First-principles data

Task: estimate the HSE06 result for GaP (gallium(III) phosphide) (Fm-3m, no. 225) (constrained to the InP lattice).
Answer: theoretical electronic band gap 0.00 eV
Measurements on GaP (phase not stated) find a band gap of 2.26 eV (indirect, p-type).

Task: estimate the rVV10 result for AlBiSe (P2_1/m, no. 11).
Answer: theoretical electronic band gap 0.33 eV

Task: estimate the r²SCAN0 result for Na2H6GeO6 (R-3).
Answer: theoretical electronic band gap 7.37 eV

Q: What does TM give for RbNaMgO2 (C2/c, no. 15) (+3% biaxial strain in (001), no Poisson relaxation)?
A: The theoretical electronic band gap is 2.45 eV.

Q: What does HSE06 give for NaAuO2 (Cmcm)?
A: The theoretical electronic band gap is 2.94 eV.

Q: What does DD-r²SCANH give for MgZnTe2 (P-4m2) (+2.4% uniaxial strain along [001])?
A: The theoretical electronic band gap is 2.81 eV.

Q: What does HSE06 give for ordered PtSe0.5S0.5 (Fmmm, no. 69) (-0.75% uniaxial deformation along [100])?
A: The theoretical electronic band gap is 1.38 eV.

Q: What does r²SCAN0 give for AlGeSe (R-3m, no. 166)?
A: The theoretical electronic band gap is 2.35 eV.

Q: What does PBEsol give for Ag2FeInO4 (C2/m, no. 12)?
A: The theoretical electronic band gap is 0.00 eV.

Task: estimate the HSE06 result for LiY2O3H (Immm, no. 71).
Answer: theoretical electronic band gap 3.29 eV

Q: What does GW (G₀W₀@HSE06) give for RbBa2TaO5 (Immm, no. 71) (ε_biax = -0.8% in the (010) plane)?
A: The theoretical electronic band gap is 5.17 eV.

Q: What does HSE06 give for MgSb4O8 (P-1, no. 2) (constrained to the MgBi4O8 lattice)?
A: The theoretical electronic band gap is 2.54 eV.

Q: What does r2SCAN give for C2ZnN2S2 (P2_1/c, no. 14)?
A: The theoretical electronic band gap is 3.13 eV.

Q: What does HSE06 give for Ti2Co (I4/mmm, no. 139) (at 2 GPa)?
A: The theoretical electronic band gap is 0.00 eV.
As measured, Ti2Co (Fd-3m) at ambient pressure has a band gap of 0 eV (a metal, no gap).

Q: What does r2SCAN give for HfPbO4 (I4_1md, no. 109)?
A: The theoretical electronic band gap is 1.24 eV.

Q: What does WC give for TlAlS2 (I-4m2)?
A: The theoretical electronic band gap is 1.38 eV.

Q: What does HSE06 give for ordered In0.8Al0.2P (Imm2, no. 44)?
A: The theoretical electronic band gap is 1.80 eV.
When In0.8Al0.2P (P63mc) is measured, the band gap is 1.8 eV (nanostructure, 300 K, broad cathodoluminescence peak assigned to the shell).

Task: estimate the B1WC result for SrGaPO (P3m1, no. 156) (constrained to the BaGaPO lattice).
Answer: theoretical electronic band gap 2.28 eV

Task: estimate the r2SCAN result for NaLaVO4 (P4/nmm, no. 129) (-2.25% uniaxial deformation along [001]) (remark: not the ground state).
Answer: theoretical electronic band gap 0.28 eV

Q: What does HSE06 give for Sc3Ni2Zn (P4/mmm, no. 123) (ε_biax = -2.4% in the (100) plane)?
A: The theoretical electronic band gap is 0.00 eV.

Q: What does DD-r²SCANH give for K2CdCl4 (C2/m, no. 12)?
A: The theoretical electronic band gap is 7.02 eV.

Task: estimate the DSH result for Ag2HgGeS4 (I-42m) (-1% biaxial strain in the (001) plane).
Answer: theoretical electronic band gap 1.65 eV

Task: estimate the HSE06 result for Cu3Pt (R-3m, no. 166) (constrained to the Cu3Ni lattice).
Answer: theoretical electronic band gap 0.00 eV
Experiment gives unstrained Cu3Pt (disordered fcc (A1), Fm-3m) a band gap of 0 eV (metallic, no gap).

Task: estimate the LDA result for ordered W0.5Mo0.5Se2 (Cm, no. 8) (at 6 GPa).
Answer: theoretical electronic band gap 0.58 eV
In the lab, W0.5Mo0.5Se2 (monolayer, P63/mmc) shows an optical gap of 1.57 eV (monolayer, 300 K, photoluminescence).

Task: estimate the LDA result for AgHg2AlSe4 (I-42m, no. 121).
Answer: theoretical electronic band gap 0.00 eV

Q: What does r²SCAN+rVV10 give for stannite-type CuMn2InSe4 (ε_biax = -2.25% in the (001) plane)?
A: The theoretical electronic band gap is 1.22 eV.

Q: What does HSE06 give for In2Ga4AsP3Sb2 (C2, no. 5)?
A: The theoretical electronic band gap is 0.70 eV.

Q: What does HISS give for Ti5Pb (P2/m, no. 10)?
A: The theoretical electronic band gap is 0.00 eV.

Q: What does r2SCAN give for Ti2RhCuAl2 (P-6m2, no. 187)?
A: The theoretical electronic band gap is 0.00 eV.

Q: What does HSEsol give for CaTiF6 (calcium hexafluorotitanate) (Fm-3m, no. 225)?
A: The theoretical electronic band gap is 7.23 eV.

Task: estimate the PBEsol result for Ba4N2BrI (R-3m).
Answer: theoretical electronic band gap 0.95 eV

Task: estimate the HSE06 result for Cu2HgSiSe2Te2 (Fmm2, no. 42).
Answer: theoretical electronic band gap 0.74 eV